Simulation summary

When the OPYZn (11-20) surface (space group #166) (9.6 Å thick film) is calculated with PBE, the calculated lowest direct bandgap is 1.310 eV.

We ran LDA on Pb3SSeTe (space group #156) and found that its formation energy from the elements is -0.49 eV atom⁻¹.

When AlInO3 (space group #194) is calculated with PBE0@PBE, the calculated VBM–CBM gap is 4.70 eV.

We ran PBEsol on In substituting for Zn (site 2 of 3) in MgZn3O4 (space group P3m1) (1 in 12) and found that its substitution energy is 0.82 eV.

When a sheet of Cu2S2Se2W (space group #35) (thickness of 2 layers) is calculated with HSE06, the calculated VBM–CBM gap is 1.96 eV.

We ran PBEsol+D3(BJ) on a sheet of tetragonal BaF4Sn (thickness of 2 layers) and found that its electron affinity (EA) is 2.24 eV.

When CdF3H5Mg3 (space group #38) is calculated with PBEsol, the formation energy from the elements is -1.29 eV atom⁻¹.

When Sb_i[0] in AsIn3Sb2 (space group #119) (supercell size: 30 atoms, reference: pure elements) is calculated with BLYP (remark: doubtful: it includes the strain energy of another functional's geometry), the formation energy E_f is 3.53 eV.

When a sheet of FeSe (space group #129) (thickness of 3 layers) is calculated with vdW-DF-C09 (remark: doubtful), the workfunction is 4.45 eV. Measurements on FeSe (P4/nmm) find a work function of 5.05 eV (on the (001) face, by laser photoemission, on a cleaved crystal).

When the Al2As3In2P (010) surface (space group #8) (10.2 Å thick film) is calculated with PBEsol+D3 (remark: doubtful: it includes the strain energy of another functional's geometry), the E_surf is 0.83 J m-2.

When Va_Mo[0] (site 2 of 2) in Mo2S5Se3W2 (space group #156) (supercell size: 36 atoms, reference: pure elements) is calculated with LDA (remark: doubtful: it includes the strain energy of another functional's geometry), the formation energy E_f is 5.98 eV.

We ran PBEsol on the HfSe2 (001) surface (space group #14) (16.2 Å thick film) and found that its electron affinity (EA) is 4.53 eV.

We ran LDA on the BLiSe2 (11-20) surface (space group #156) (3.5 Å thick film) and found that its calculated VBM–CBM gap is 2.20 eV.

We ran PBE on Cu_i[0] in BGeLiO4 (space group #82) (35 atoms per supercell) and found that its maximum displacement of a host atom from its unrelaxed position is 0.068 Å.

When RhCo (space group R-3m) is calculated with PBEsol, the lattice parameter a is 2.602 Å, the length of lattice vector c is 12.50 Å, the D_calc is 11.00 g cm⁻³, the mean distance to the closest neighbouring atom is 2.569 Å and the shortest interatomic distance d_min is 2.569 Å.

When a sheet of Bi2Te3 (space group #166) (thickness of 2 layers) is calculated with HSE06@PBE, the valence band maximum below the vacuum level is 5.08 eV. In experiments on Bi2Te3 (R-3m), the ionisation energy is 5.3 eV (photoemission threshold).

When the CaF2HfO2 (11-20) surface (space group #160) (3.7 Å thick film) is calculated with PBE, the valence band maximum below the vacuum level is 6.14 eV.

We ran HSE03 on a (001) film of CsI (around 8 Å in thickness) and found that its calculated lowest direct bandgap is 4.703 eV.

We ran PBEsol on a (100) film of InGaAlAs3 (about 8 Å thick ({100} on the underlying tetragonal axes)) and found that its electron affinity (EA) is 4.10 eV.

We ran LDA on the BrCl4Cs2ITi (100) surface (space group #107) (3.7 Å thick film) and found that its valence band maximum below the vacuum level is 6.34 eV.

We ran RPBE on the IrMn3 (10-10) surface (space group #194) (8.9 Å thick film) (remark: doubtful) and found that its workfunction is 4.70 eV.

When C4HfTa3 (space group #215) is calculated with PBEsol, the D_calc is 11.27 g cm⁻³, the mean distance to the closest neighbouring atom is 2.086 Å, the lattice parameter a is 4.840 Å, the average bond length from Hf to its 4 closest atoms is 2.156 Å and the average bond length from Ta to its 4 closest atoms is 2.076 Å.

When Va_Si[0] in GeO8Si2Ti (space group #71) (36 atoms per supercell) is calculated with r2SCAN (remark: doubtful), the maximum site-projected spin moment is 0.962 μB.

When the ordered Ca2Si0.5Ge0.5 (101) surface (space group #123) (16.4 Å thick film) is calculated with SevenNet-0+D3(BJ) (machine-learned potential), the E_surf is 0.60 J m-2.